Computed values

tetragonal Sc$_2$MgAs$_2$ (P4/mbm, no. 127)
functional: r²SCAN
heat of formation: -1.14 eV/atom

orthorhombic Ag$_3$Co$_2$F$_7$ (Imm2, no. 44)
functional: r²SCAN+U
total magnetic moment per atom: 0.00 Bohr magnetons per atom

tetragonal NpPuO$_4$ (P4/mmm, no. 123), metal: Li
functional: r²SCAN
Q$_{red}$ (first step, Li uptake): 20 mAh/g

trigonal LiCaTiF$_6$ (P$\bar{3}$1c, no. 163)
functional: r²SCAN
total magnetic moment per atom: 0.11 Bohr magnetons per atom

SrTiN2 (P21/c)
functional: r²SCAN
crystal density: 4.14 g/cm^3
energy relative to competing phases: 88 meV atom⁻¹
cohesive energy: 5.54 eV/atom

triclinic Ba$_2$H$_3$PO$_4$(HPO$_3$)$_2$ (P1, no. 1)
functional: r²SCAN
V/N: 13.4 Å³ per atom

tetragonal MgIn$_3$ (P4/mmm, no. 123)
functional: PBE
bulk modulus B$_0$: 36 GPa

CrMoO4 (I41md), start: HSE06
functional: spin-polarised G0W0 from HSE06
onset of empty d states above E$_C$ in HSE06-based G0W0: 0.00 eV

monoclinic NiVO$_3$ (C2/m, no. 12)
functional: r²SCAN
heat of formation: -1.98 eV/atom

monoclinic Co$_2$Mn$_3$TiO$_8$ (C2/m, no. 12)
functional: r²SCAN
total magnetic moment per atom: 0.50 Bohr magnetons per atom

BaCu2SiSe4 (Ama2)
functional: HSEsol
calculated VBM–CBM gap: 2.46 eV
experiment: BaCu2SiSe4 (P3221): band gap = 2.62 eV (powder)

rhombohedral Eu$_3$Pt$_7$B$_2$ (R$\bar{3}$m, no. 166)
functional: r²SCAN
bulk modulus B$_0$: 153 GPa

SrB2O3F2 (P31m)
functional: PBE
heat of formation: -2.93 eV/atom

K6Ti2S9 (P2)
functional: HSE06
calculated VBM–CBM gap: 2.02 eV

trigonal LiVMoCl$_6$ (P312, no. 149)
functional: r²SCAN+U+rVV10
crystal density: 3.07 g/cm^3
energy relative to competing phases: 44 meV atom⁻¹

Cs3CrCl6 (P21/c)
functional: PBE
V/N: 35.5 Å³ per atom

antifluorite dicalcium silicide
functional: diffusion Monte Carlo on cohesion (with LDA's fixed nodes, against r²SCAN)
DMC correction to E$_{coh}$: -0.27 eV/atom

tavorite LiMg(SO$_4$)F
functional: HSE06
total magnetic moment per atom: 0.00 Bohr magnetons per atom

monoclinic BaBiO(BO$_3$) (P2$_1$/m, no. 11)
functional: r²SCAN
heat of formation: -2.37 eV/atom

hexagonal YMgGe (P$\bar{6}$2m, no. 189)
functional: r²SCAN
total magnetic moment per atom: 0.31 Bohr magnetons per atom

cubic NpNi (Fd$\bar{3}$m, no. 227)
functional: r²SCAN
total magnetic moment per atom: 0.00 Bohr magnetons per atom

monoclinic calcium dibromide (CaBr$_2$) (C2/m, no. 12)
functional: r²SCAN+rVV10
V/N: 33.7 Å³ per atom
experiment: CaBr2 (Pnnm): volume = 32.74 Å³/atom (diffraction)

KZn4P3 (R-3m)
functional: r²SCAN+rVV10
V/N: 19.6 Å³ per atom
experiment: volume = 20.19 Å³/atom (200 K, diffraction)

Ba2CdAu2O6 (P2/m), no spin
functional: r²SCAN+rVV10
heat of formation: -1.50 eV/atom

rhombohedral NaSiB$_3$ (R$\bar{3}$m, no. 166)
functional: r²SCAN
crystal density: 2.35 g/cm^3
energy relative to competing phases: -65 meV atom⁻¹
cohesive energy: 5.02 eV/atom

CrSeCl (P3m1)
functional: r²SCAN+rVV10
V/N: 21.4 Å³ per atom

trigonal SrCaCu$_4$S$_4$ (P$\bar{3}$m1, no. 164)
functional: r²SCAN
crystal density: 4.76 g/cm^3
energy relative to competing phases: 31 meV atom⁻¹
cohesive energy: 4.22 eV/atom

full-Heusler Pd$_2$MnSn
functional: r²SCAN
total magnetic moment per atom: 1.10 Bohr magnetons per atom
experiment: saturation moment per atom = 1.06 μB (L2_1)

dolomite-type barium titanium borate
functional: HSE06
calculated minimum direct band gap: 4.24 eV

rhombohedral Ca$_2$FeTaO$_6$ (R3, no. 146)
functional: r²SCAN+U
calculated VBM–CBM gap: 2.88 eV

orthorhombic Ba$_3$AlP$_3$ (Cmce, no. 64)
functional: r²SCAN+rVV10
calculated minimum direct band gap: 0.95 eV

orthorhombic NpRhGe (Pnma, no. 62)
functional: PBE
heat of formation: -0.49 eV/atom